- ordered Ba0.5Sr0.5As in P212121, no. 19: PBE volume per atom 35.4 Å3/atom
- Tl2MnF6 in P42/mmc: r2SCAN+U volume per atom 17.4 Å3/atom
- Sr2LuSbO6 in Fm-3m: r2SCANh volume per atom 13.8 Å3/atom
- ErMo2GaAl3 in Fmm2, no. 42: r2SCAN volume per atom 16.9 Å3/atom
- PdICl in P21/c, no. 14: r2SCAN+rVV10 volume per atom 27.3 Å3/atom
- cubic double perovskite Ba2ZnWO6: r2SCANh volume per atom 13.3 Å3/atom [observed: volume = 13.37 Å³/atom (diffraction)]
- UBi2 in P4/nmm, no. 129: r2SCAN+rVV10 volume per atom 30.4 Å3/atom [observed: volume = 29.33 Å³/atom (diffraction)]
- Sr2CaWO6 in P21/c, no. 14: PBE volume per atom 14.2 Å3/atom [observed: volume = 13.84 Å³/atom (293 K, diffraction)]
- SrCaFe2O5 in P4/mmm, no. 123: r2SCAN volume per atom 12.4 Å3/atom
- Na3SbTe4 in I-43m, no. 217: r2SCAN+rVV10 volume per atom 31.8 Å3/atom
- VO in R-3m, no. 166: r2SCAN+U volume per atom 10.1 Å3/atom [observed: VO (Fm-3m): volume = 8.57 Å³/atom (diffraction)]
- CaWMoO7 in P1, no. 1: r2SCAN volume per atom 13.2 Å3/atom